{"formula": "ScZrN2", "sg": "No. 166", "case": "spin-orbit: if heavy", "xc": "phonons alone in r2SCAN, at 300 K", "phonon-limited resistivity at 300 K in r2SCAN, with any correction for spin-orbit coupling [μΩ cm]": 13.47, "mean free path of electrons at 300 K in r2SCAN, with any correction for spin-orbit coupling [nm]": 8.0}
{"formula": "CdZnSn2As4", "sg": "No. 82", "xc": "rev-vdW-DF2", "net magnetic moment [μB per atom]": 0.0}
{"formula": "CaLaAgSeS2(11-20)", "sg": "No. 160", "xc": "DFT-r2SCAN", "surface energy [J/m²]": 0.7}
{"formula": "BaBi8O", "sg": "P-3m1", "xc": "DFT-r2SCAN", "shear modulus [GPa]": 13, "Young's modulus [GPa]": 33}
{"formula": "MgTi2N3", "sg": "Fddd", "xc": "DFT-r2SCAN", "calculated band gap [eV]": 0.0}
{"formula": "Na2MgSi", "sg": "No. 129", "xc": "HSE06+D3", "formation energy [eV per atom]": -0.1}
{"formula": "CaGdCoNi3(11-23)", "sg": "No. 160", "xc": "DFT-r2SCAN", "surface energy [J/m²]": 1.4}
{"formula": "2H-LiNbS2", "sg": "P63/mmc", "xc": "DFT-r2SCAN", "volume [Å³ per atom]": 16, "lab value": "volume 15.49 Å³/atom (diffraction)"}
{"formula": "Zn4SbAsI2", "sg": "I-42m", "case": "temperature: 900, bands: hse06, doping: 19", "xc": "Boltzmann transport at a constant relaxation time (r2SCAN's bands fitted to HSE06's, with spin-orbit coupling)", "Seebeck coefficient with 10¹⁹ holes per cm³ at 900 K from the bands alone [μV/K]": 508, "conductivity mass with 10¹⁹ holes per cm³ at 900 K [mₑ]": 0.78, "complexity factor with 10¹⁹ holes per cm³ at 900 K": 3.3, "peak power factor with holes at 900 K for 10 fs [μW/(cm K²)]": 67.8, "peak power factor with holes at 900 K for 10 fs along the best axis [μW/(cm K²)]": 86.6, "ratio of the best axis's peak power factor with holes at 900 K to the worst axis's at that doping": 2.8}
{"formula": "LiNbCoGa", "sg": "No. 216", "xc": "DFT-r2SCAN", "bulk modulus [GPa]": 160}
{"formula": "CdMn7In16O32", "sg": "No. 215", "xc": "r2SCAN+U", "shear modulus [GPa]": 54, "Young's modulus [GPa]": 144}
{"formula": "Re2CoGaGe4", "sg": "No. 34", "xc": "DFT-PBEsol", "density [g/cm³]": 11.26, "energy above competing phases [meV/atom]": 22, "states at Fermi level [per eV per atom]": 0.08}
{"formula": "Ca2ReC2(112)", "sg": "No. 62", "xc": "DFT-PBEsol", "work function [eV]": 3.0}
{"formula": "Sr2TeF2(103)", "sg": "No. 139", "xc": "DFT-r2SCAN", "ionization potential [eV]": 3.4}
{"formula": "Na2SnGeI3Br3", "sg": "No. 11", "xc": "r2SCAN+rVV10", "calculated least direct gap [eV]": 2.87}
{"formula": "Ag2Hg3Ge3S6", "sg": "No. 119", "xc": "r2SCAN+rVV10", "net magnetic moment [μB per atom]": 0.0}
{"formula": "CsCuO", "sg": "No. 63", "case": "temperature: 300", "xc": "Boltzmann equation in PET-MAD, on a structure that the potential relaxed and DFT didn't", "mean lattice thermal conductivity at 300 K by the Boltzmann equation in a learned potential [W/(m K)]": 1.04, "lattice thermal conductivity in its best direction at 300 K by the Boltzmann equation in a learned potential [W/(m K)]": 1.87, "lattice thermal conductivity in its worst direction at 300 K by the Boltzmann equation in a learned potential [W/(m K)]": 0.51, "ratio of the best direction's lattice thermal conductivity to the worst's at 300 K by the Boltzmann equation in a learned potential": 3.70, "mean lattice thermal conductivity with one isotope of each element at 300 K by the Boltzmann equation in a learned potential [W/(m K)]": 1.05, "mean width of the phonons, as a share of their frequency, at 300 K by the Boltzmann equation in a learned potential [%]": 7.74}
{"formula": "CoPt2", "sg": "No. 139", "xc": "DFT-r2SCAN", "bulk modulus [GPa]": 239}
{"formula": "Ba4RuSi", "sg": "No. 129", "case": "wavelength: 633, thickness: 10", "xc": "DFT-r2SCAN", "yellowness b*": 9, "chroma C*": 9, "share of sunlight that a flat surface absorbs [%]": 53, "transmittance of daylight through a film 10 nm thick [%]": 49, "width of the hyperbolic range of photon energy [eV]": 0.00, "contrast of the reflectance between polarisations at 633 nm [points]": 9}
{"formula": "ordered Hg0.5Cd0.5Te", "sg": "No. 160", "xc": "DFT-r2SCAN", "lattice thermal conductivity along a at 300 K by the Boltzmann equation in r2SCAN [W/(m K)]": 1.33, "lattice thermal conductivity along b at 300 K by the Boltzmann equation in r2SCAN [W/(m K)]": 1.33, "lattice thermal conductivity along c at 300 K by the Boltzmann equation in r2SCAN [W/(m K)]": 1.18, "free path beyond which half of the heat is carried at 300 K by the Boltzmann equation in r2SCAN [nm]": 31.7, "mean lattice thermal conductivity with one isotope of each element at 300 K by the Boltzmann equation in r2SCAN [W/(m K)]": 1.28, "share of the heat-carrying phonons' scattering that is by four-phonon collisions at 300 K by the Boltzmann equation in r2SCAN [%]": 41.8}
{"formula": "PbSnS2", "sg": "P21/m", "case": "temperature: 600, bands: hse06, carriers: electrons, doping: 19", "xc": "strained cells' levels (r2SCAN, without spin-orbit coupling)", "electrons' deformation potential [eV]": 2.5}
{"formula": "Cs2NaErF6", "sg": "No. 225", "xc": "DFT-HSE06", "remark": "4f levels left out", "calculated least direct gap [eV]": 9.31}
{"formula": "h-BN", "sg": "No. 194", "xc": "DFT-HSE06", "calculated band gap [eV]": 5.5, "lab value": "band gap 6.0 eV (hexagonal, direct)"}
{"formula": "Cs4Al3Ti4BO16(112)", "sg": "No. 121", "xc": "DFT-r2SCAN", "surface energy [J/m²]": 0.8}